Simulation summary

[N12-SX] rock-salt barium selenide in No. 225: theoretical band-gap energy = 2.94 eV; vs experiment: band gap = 3.7 eV
[PBEsol+SOC] La2NiC2 in I4/mmm: theoretical band-gap energy = 0.00 eV
[hybrid DFT (HSE06)] rhombohedral Ge5Si3Sn2 in No. 160: theoretical band-gap energy = 0.30 eV
[HISS] Hf4CuN2S in P-6m2: theoretical band-gap energy = 0.00 eV
[hybrid DFT (HSE06)] triclinic AsGa4In2N3Sb2 in No. 1: theoretical band-gap energy = 0.00 eV
[DFT-PBEsol] tetragonal HfSe in No. 109, cell parameters taken from HfS: theoretical band-gap energy = 0.00 eV
[BLYP] orthorhombic Ca2O3V in No. 71: theoretical band-gap energy = 1.38 eV
[PBEsol+DMFT] cubic Co4IrMn in No. 216: theoretical band-gap energy = 0.00 eV
[DFT (r2SCAN)] anticotunnite lithium sulfide, biaxial ε_∥ = -1%, (100) plane: theoretical band-gap energy = 4.51 eV
[HISS+SOC] orthorhombic ClLaSe in No. 62: theoretical band-gap energy = 2.33 eV
[hybrid DFT (HSE06)] orthorhombic LiMgO3Tl in No. 44: theoretical band-gap energy = 2.02 eV
[LDA (VWN)] trigonal Y2O2Se (yttrium oxyselenide) in No. 164: theoretical band-gap energy = 1.98 eV
[DFT-PBEsol] TaNbRu4Ir2 in I4/mmm: theoretical band-gap energy = 0.00 eV
[hybrid DFT (HSE06)] monoclinic Si3Sn in No. 10: theoretical band-gap energy = 0.25 eV
[DFT-PBEsol] YVO4 in P2/c, on the lattice of InVO4: theoretical band-gap energy = 2.04 eV; vs experiment: unstrained YVO4 (zircon, I41/amd): band gap = 3.8 eV (single crystal, optical absorption and reflectance)
[DFT (LDA)] hexagonal Cu6GaGe in No. 187, cell parameters taken from Cu6SnGe: theoretical band-gap energy = 0.00 eV